First-principles data

According to r2SCAN+rVV10, ordered Mg0.5Hg0.5Se in No. 122 has a CBM effective mass of 0.15 mₑ.
According to PBEsol with the coupling to phonons, W2Si in No. 140 has a γ of 6.00 mJ/(mol K²).
According to hybrid DFT (HSE06), CsSbF6 in R-3 has a calculated E_gap of 7.85 eV.
According to DFT (r2SCAN), NbIr2B2 in No. 9 has a net magnetization of 0.00 μ_B/atom.
At the DD-r2SCANH with spin-orbit coupling level, zircon-type LuPO4 shows a minimum direct energy gap less the fundamental gap with the dielectric-dependent hybrid DD-r²SCANH of 0.00 eV.
According to DFT-LDA, Tm2Zn17 in No. 166 (compare: elements) (remark: 4f levels left out) has a LDA equilibrium volume of 14.36 A^3/atom and a LDA-calculated formation enthalpy ΔH_f at 0 K of -0.254 eV atom⁻¹. As measured, Tm2Zn17 (R-3m) has a volume of 15.91 Å³/atom (diffraction).
At the DFT-LDA level, Y3Ag5 in No. 189 shows a net magnetization of 0.00 μ_B/atom.
At the r2SCAN+U level, CuFe3O6 in No. 12 shows a largest local moment of 3.93 μ_B, a magnetization of 1.41 T, a magnitude of the spin polarization at the Fermi level of 100 % and an energetic preference for ferromagnetism over the lowest-lying alternative ordering of 21 meV per magnetic atom.
According to a learned potential, which relaxed it where DFT didn't, CaPtH3 in No. 221 has a volume of the structure optimised with an ML potential alone of 10.06 A^3/atom, a formation energy E_f from a purely MLIP-based relaxation of -0.501 eV atom⁻¹ and a ML-potential energy above competing phases at the potential's own optimised structure of 53 meV atom⁻¹.
At the hybrid DFT (HSE06) level, Sn2P2S6 in No. 148 shows a calculated direct band gap of 2.38 eV.
At the DFT (r2SCAN) level, YbAl2S4 in Cccm shows a net magnetization of 0.00 μ_B/atom.
According to DFT (PBE), KLi2As in No. 59 has a crystallographic density D_x of 2.23 g/cm³, an energy above the convex hull of competing phases of -8 meV atom⁻¹ and a cohesive energy of the solid of 2.36 eV atom⁻¹.
According to HSE06+D3, La3GeI5 in No. 11 has a ΔH_f of -1.51 eV atom⁻¹.
According to DFT (r2SCAN), Cs2LiTlF6 in P-3m1 has a net magnetization of 0.00 μ_B/atom.
At the PBEsol, harmonic level, ReGe2 in No. 139 (element: Ge) shows a minimum PBEsol ω_opt at Γ (< 0 if imaginary) of 155 cm-1, a highest Γ-point phonon frequency without LO-TO splitting (PBEsol) of 258 cm-1, a lowest phonon frequency at cell-doubling q-points (PBEsol, negative if imaginary) of -53 cm-1, a PBEsol frequency of the most unstable phonon mode (negative, or 0 if no mode is unstable) of -53 cm-1 and a maximum phonon frequency (PBEsol) of 262 cm-1.
At the DFT (r2SCAN) level, KZnBe3F9 in P-6c2 shows a V/N of 12.8 A^3/atom. As measured, it has a volume of 12.90 Å³/atom (diffraction).